First-principles data

At the DFT-PBE level, α-cristobalite silicon(IV) oxide (biaxially strained by -1.2% in the (001) plane) shows a V/N of 15.0 Å³ per atom. When unstrained SiO2 (P41212) is measured, the volume is 14.27 Å³/atom (296 K, diffraction).

According to DFT (LDA), diamond-cubic germanium has a V/N of 22.6 Å³ per atom. When it is measured, the volume is 22.63 Å³/atom (298 K, diffraction).

At the DFT-PBEsol level, Na₂Mg₂CS (Pmm2) shows a V/N of 20.6 Å³ per atom.

At the PET-OMat-S (machine-learned potential) level, Na2O (Pn-3m) shows a V/N of 21.5 Å³ per atom. When Na2O (Fm-3m) is measured, the volume is 14.25 Å³/atom (diffraction).

According to RPBE, alpha-zirconium has a V/N of 24.0 Å³ per atom. Experiment gives Zr (P63/mmc) a volume of 23.28 Å³/atom (diffraction).

According to DFT-r2SCAN, ScAgSTe (Pmm2) has a V/N of 23.5 Å³ per atom.

According to LDA+SOC, Al₂AsBi (P3m1) has a V/N of 26.4 Å³ per atom.

At the PBE+D3(BJ) level, TaW₂MoSe₈ (P6̄m2) shows a V/N of 20.1 Å³ per atom.

At the DFT (LDA) level, L12 Pd₃Au shows a V/N of 14.7 Å³ per atom.

According to DFT-PBEsol, In6AlN3Sb4 (Cm) (at 0.5 GPa) has a V/N of 24.3 Å³ per atom.

At the DFT-PBE level, In2SbAs (P-4m2) (+1% biaxial strain in the (001) plane) shows a V/N of 33.3 Å³ per atom.

At the DFT-PBEsol level, Fe₃CoPd₃ (I4mm) shows a V/N of 12.8 Å³ per atom.

At the MACE-MPA-0+D3(BJ) (machine-learned potential) level, epsilon-gallium monotelluride (P6̄m2) shows a V/N of 29.0 Å³ per atom. In experiments on GaTe (C2/m), the volume is 29.94 Å³/atom (diffraction).

According to DFT-PBE, Ga₂PSb (Ima2) has a V/N of 25.2 Å³ per atom.

At the rev-vdW-DF2 level, Ge₂SbGaTe₅ (P3m1) (biaxially strained by -0.5% in the (0001) plane) shows a V/N of 28.3 Å³ per atom.

According to DFT (LDA), Be (P63/mmc) has a V/N of 7.6 Å³ per atom. Experiment gives Be (P63/mmc) a volume of 8.11 Å³/atom (diffraction).

According to DFT-PBEsol, ScGaN₂ (P4̄m2) has a V/N of 12.8 Å³ per atom.

At the DFT-PBEsol level, copper chromium disulfide (R3̄m) shows a V/N of 17.6 Å³ per atom. Experimentally, CuCrS2 (R3m) has a volume of 16.35 Å³/atom (300 K, diffraction).

According to DFT-PBE, titanium(IV) oxide (P3₁21) has a V/N of 20.2 Å³ per atom. When TiO2 (P42/mnm) is measured, the volume is 10.39 Å³/atom (300 K, diffraction).

At the GFN1-xTB (tight binding) level, SiGe₃ (P6₃mc) shows a V/N of 23.7 Å³ per atom.

At the DFT-PBE level, Ni₄In₃Al₃ (P2/m) (+2.4% [100] uniaxial strain) shows a V/N of 16.3 Å³ per atom.

According to DFT-PBE, Sb₄GaVO₁₀ (Cm) (biaxially strained by -1.6% in the (001) plane) has a V/N of 15.0 Å³ per atom.

At the PET-MAD-S 1.6 (machine-learned potential) level, SnGe (F222) (biaxially strained by -2.4% in the (100) plane) shows a V/N of 22.7 Å³ per atom.

According to MACE-MPA-0 (machine-learned potential), Bi₃SbSe₃Te₃ (Cm) (biaxially strained by +1% in the (001) plane) has a V/N of 33.7 Å³ per atom.

At the DFT (LDA) level, PbCdTe2 (R-3m) shows a V/N of 29.1 Å³ per atom.

At the DFT-r2SCAN level, In₄PAs₃ (R3m) (+2.4% [112̄0] uniaxial strain) shows a V/N of 28.1 Å³ per atom.

According to DFT-PBEsol, TiTaW₂Co₁₂ (Amm2) (biaxially strained by -1.5% in the (001) plane) has a V/N of 11.0 Å³ per atom.

According to PET-OMat-S (machine-learned potential), Co₄Hf₄Ge₇ (I4/mmm) (biaxially strained by +1% in the (001) plane) has a V/N of 15.3 Å³ per atom.

According to PET-OMat-S (machine-learned potential), CsB₂C₆ (Amm2) has a V/N of 15.9 Å³ per atom.

According to GFN1-xTB (tight binding), δ′-Ti2N (I41/amd) (+0.75% biaxial strain in the (001) plane) has a V/N of 12.3 Å³ per atom. Experiment gives unstrained Ti2N (I41/amd) a volume of 12.58 Å³/atom (diffraction).

At the SevenNet-0+D3(BJ) (machine-learned potential) level, Ba₂InSbSe₅ (Cmc2₁) shows a V/N of 29.8 Å³ per atom. When it is measured, the volume is 29.56 Å³/atom (153 K, diffraction).

At the PET-OMat-S (machine-learned potential) level, Ti₂Co₂GeSi (P6̄) (+3% [0001] uniaxial strain) shows a V/N of 13.5 Å³ per atom.